Computed values

InY3P4 (Pm-3m) by WC => electronic DOS in a window of about ±0.2 eV centered on the Fermi energy 0.220 states/eV per atom
Hg4GeS6 (Cc), -0.75% biaxial strain in the (001) plane by DFT (PBE) => distance from germanium to the furthest atom in its first coordination sphere 2.248 Å, relative change in the (001) interplanar spacing 0.589 %
Ti3Pd3Ga2B (Amm2) by DFT (PBE) (remark: doubtful: it includes the strain energy of another functional's geometry) => E_f -0.47 eV/atom
AgNaSe (P4/nmm) by WC => E_f -0.64 eV/atom
NbTiN2 (P4/mmm) by rev-vdW-DF2 => electronic DOS in a window of about ±0.2 eV centered on the Fermi energy 0.460 states/eV per atom, Fermi velocity averaged over the Fermi surface 7.911 10⁵ m/s
HfTa2N3 (P-6m2) by DFT (PBEsol) => average volume per atom 11.0 Å3/atom
Hf2ZrMoN4 (P2/m) by optB86b-vdW => electronic DOS in a window of about ±0.2 eV centered on the Fermi energy 0.265 states/eV per atom
LuRbSeTe (Pmm2), on the lattice of CsLuSeTe by DFT (PBE) => mean distance to the closest neighbouring atom 2.974 Å, average of the 4 shortest interatomic distances from the Rb site 3.598 Å
InTe (P63/mmc) by r2SCAN+D3(BJ) => lowest zone-center optical phonon frequency (negative if imaginary) 15.06 cm-1
HfSiO4 (I41md) by DFT (r2SCAN) => average volume per atom 10.1 Å3/atom; vs measured: HfSiO4 (I41/amd): volume 10.73 Å³/atom (diffraction)
Al5P2As3 (Imm2) by HSEsol => calculated smallest direct gap 2.057 eV
AlCuO2 (P4/mmm) by DFT (LDA) => electronic DOS in a window of about ±0.2 eV centered on the Fermi energy 0.250 states/eV per atom, Fermi velocity averaged over the Fermi surface 1.818 10⁵ m/s